Calculated properties

## (010) Ca<sub>3</sub>Ga<sub>2</sub>Ge<sub>2</sub> surface (Immm, No. 71), 11.1 Å film
r2SCAN+SOC results
density of states N(E) averaged over approximately E<sub>F</sub> ± 0.2 eV: 0.373 states/eV per atom

## TiWCu (P4/nmm, No. 129)
r2SCAN results
density of states N(E) averaged over approximately E<sub>F</sub> ± 0.4 eV: 0.516 states/eV per atom
Hill shear modulus: 90.28 GPa
Young's modulus (Voigt–Reuss–Hill average): 234.4 GPa
elastic stiffness c11: 320.6 GPa
elastic stiffness c12: 144.8 GPa
elastic stiffness c13: 125.4 GPa

## BaCuAs (I41md), (100) surface, 8.8 Å film
rev-vdW-DF2 results
remark: doubtful: it includes the strain energy of another functional's geometry
γ<sub>surf</sub>: 0.94 J/m²

## Li4ZnN2 (R-3m), (11-20) surface, 7.2 Å film
HSE06 results
⟨d<sub>NN</sub>⟩: 1.916 angstrom
slab thickness d between the centres of the outermost atoms: 5.511 angstrom
closest atom–atom distance: 1.832 angstrom

## Cs<sub>2</sub>NaErF<sub>6</sub> (I4/mmm, No. 139), Rb<sub>Cs</sub> center, 1 in 6
MACE-MPA-0 (machine-learned potential) results
remark: not the ground state
substitutional energy: 0.04 eV

## La<sub>8</sub>Bi<sub>3</sub>Te<sub>4</sub>Se (R-3m, No. 166)
OFR2 results
density of states N(E) averaged over approximately E<sub>F</sub> ± 0.4 eV: 0.580 states/eV per atom

## SiO2 (P212121), Se substituting for Si (site 2 of 2), 1 in 8
HSE06 results
calculated largest energy gap near the Fermi level: 5.436 eV
calculated gap between the highest occupied and lowest unoccupied levels: 5.436 eV
expt.: undoped SiO2 (quartz, P3121): band gap = 9.0 eV (approximate)

## tetragonal Nb<sub>4</sub>N<sub>3</sub>, Fe<sub>Nb</sub> center (5-fold site), 1 in 20
PBEsol results
density of states N(E) averaged over approximately E<sub>F</sub> ± 0.4 eV: 0.427 states/eV per atom
spin polarization around the Fermi energy: -2.25 %
net spin magnetisation per cell: 3.089 Bohr magnetons
largest single-site spin moment (m<sub>max</sub>): 2.804 Bohr magnetons

## LiInI<sub>4</sub>O<sub>12</sub> (P-1, No. 2)
rVV10 results
calculated lowest direct bandgap: 3.011 eV
expt.: band gap = 4.27 eV (optical diffuse reflectance)

## KHSe3 (P-1), (100) surface, 18.9 Å film
LDA results
remark: doubtful: it includes the strain energy of another functional's geometry
γ<sub>surf</sub>: 0.27 J/m²

## CaYAgS<sub>3</sub> (P2<sub>1</sub>/m, No. 11)
r2SCAN results
mean atomic volume: 22.3 A^3/atom

## MgLaNi<sub>2</sub>P<sub>2</sub> (P-3m1, No. 164), Al<sub>Mg</sub> center, 1 in 4
HSE06 results
density of states N(E) averaged over approximately E<sub>F</sub> ± 0.4 eV: 0.302 states/eV per atom

## (100) YbMn<sub>2</sub>Ge<sub>2</sub> surface (I4/mmm, No. 139), 7.8 Å film
optB86b-vdW results
WF: 4.21 eV

## Ta<sub>4</sub>FeP (P4/mcc, No. 124), neutral P<sub>Fe</sub> center, 24-atom cell, from the pure elements
SevenNet-l3i5 (machine-learned potential) results
formation energy E<sub>f</sub>: -1.89 eV

## Tl2CuNiF6 (P4/mmm)
PBEsol results
remark: not the ground state; doubtful
density of states N(E) averaged over approximately E<sub>F</sub> ± 0.4 eV: 0.383 states/eV per atom
spin polarization around the Fermi energy: -16.38 %
largest single-site spin moment (m<sub>max</sub>): 1.583 Bohr magnetons

## NbRhCo4 (F-43m), Cu substituting for Co, 1 in 16
r2SCAN results
density of states N(E) averaged over approximately E<sub>F</sub> ± 0.4 eV: 0.944 states/eV per atom
spin polarization around the Fermi energy: -56.00 %
net spin magnetisation per cell: 26.39 Bohr magnetons
largest single-site spin moment (m<sub>max</sub>): 1.903 Bohr magnetons

## PdPt<sub>2</sub>NiGe<sub>2</sub> (P3m1, No. 156)
MACE-MPA-0 (machine-learned potential) results
formation energy per atom: -0.36 eV/atom

## YFe2GeP (I4mm), S substituting for P, 1 in 5
HSE06 results
substitutional energy: 0.47 eV

## BaCoSO (P21/m), As substituting for S, 1 in 8
PBEsol results
remark: doubtful: the moment doesn't fit the electron count, so bands are partly filled on this k-mesh
net spin magnetisation per cell: 0.638 Bohr magnetons
largest single-site spin moment (m<sub>max</sub>): 1.738 Bohr magnetons

## Ta<sub>5</sub>Nb<sub>5</sub>C<sub>2</sub>N<sub>3</sub> (P3m1, No. 156)
PBEsol results
elastic stiffness c33: 457.9 GPa
elastic stiffness c44: 114.6 GPa
Poisson's ratio ν<sub>H</sub> in the Hill approximation: 0.290

## Ti3Nb2Al2 (R-3m)
PET-OMat-S (machine-learned potential) results
bulk modulus K: 122 GPa

## Ba<sub>2</sub>ZnGa<sub>4</sub>Ge<sub>3</sub> (P-4m2, No. 115), neutral V<sub>Ba</sub> center, 30-atom cell
HSE06 results
density of states N(E) averaged over approximately E<sub>F</sub> ± 0.4 eV: 0.270 states/eV per atom

## ordered PbS<sub>0.875</sub>Se<sub>0.125</sub> (Cmmm, No. 65), neutral Pb<sub>i</sub> center, 32-atom cell, from the pure elements
HSE06 results
remark: doubtful: it includes the strain energy of another functional's geometry
formation energy E<sub>f</sub>: 3.62 eV

## AsSeCl (P2<sub>1</sub>/m, No. 11), ultrathin sheet, 2 layers
HSE06+D3 results
ionization energy: 6.44 eV

## BaSnCuSe3 (P21/m)
r2SCAN results
a: 8.910 angstrom
unit cell dimension b: 4.192 angstrom
lattice constant c: 9.076 angstrom
ρ: 5.666 g/cm^3
⟨d<sub>NN</sub>⟩: 2.716 angstrom
conventional unit cell angle β: 105.8 °

## Cr<sub>3</sub>C<sub>2</sub> (Cmcm, No. 63), In<sub>Cr</sub> center (site 1 of 2), 1 in 18
r2SCAN results
density of states N(E) averaged over approximately E<sub>F</sub> ± 0.4 eV: 0.712 states/eV per atom

## SrCu<sub>7</sub>O<sub>12</sub> (Im-3, No. 204), Zn<sub>Cu</sub> center (4-fold site), 1 in 14
r2SCAN+rVV10 results
density of states N(E) averaged over approximately E<sub>F</sub> ± 0.4 eV: 0.419 states/eV per atom

## Mg<sub>3</sub>Cu<sub>8</sub>In (Cm, No. 8), Li<sub>Cu</sub> center (site 1 of 4), 1 in 24
PBEsol results
a: 8.511 angstrom
unit cell dimension b: 4.911 angstrom
lattice constant c: 8.538 angstrom
average nearest-neighbor distance at the 6-coordinate dopant site: 2.490 angstrom
change in cell volume per atom: 0.375 %

## (010) RuCo<sub>4</sub>Ni surface (Amm2, No. 38), 3.8 Å film
MACE-MPA-0 (machine-learned potential) results
γ<sub>surf</sub>: 2.52 J/m²

## BaRhPtIn<sub>2</sub> (P4/nmm, No. 129)
r2SCAN results
density of states N(E) averaged over approximately E<sub>F</sub> ± 0.4 eV: 0.455 states/eV per atom

## (10-11) Ni<sub>2</sub>AuSn<sub>4</sub> surface (R-3m, No. 166), 3.6 Å film
r2SCAN results
remark: doubtful
density of states N(E) averaged over approximately E<sub>F</sub> ± 0.2 eV: 0.752 states/eV per atom

## AgS2 (Pa-3), (001) surface, 9.2 Å film
LDA results
calculated E<sub>g</sub>: 0.00 eV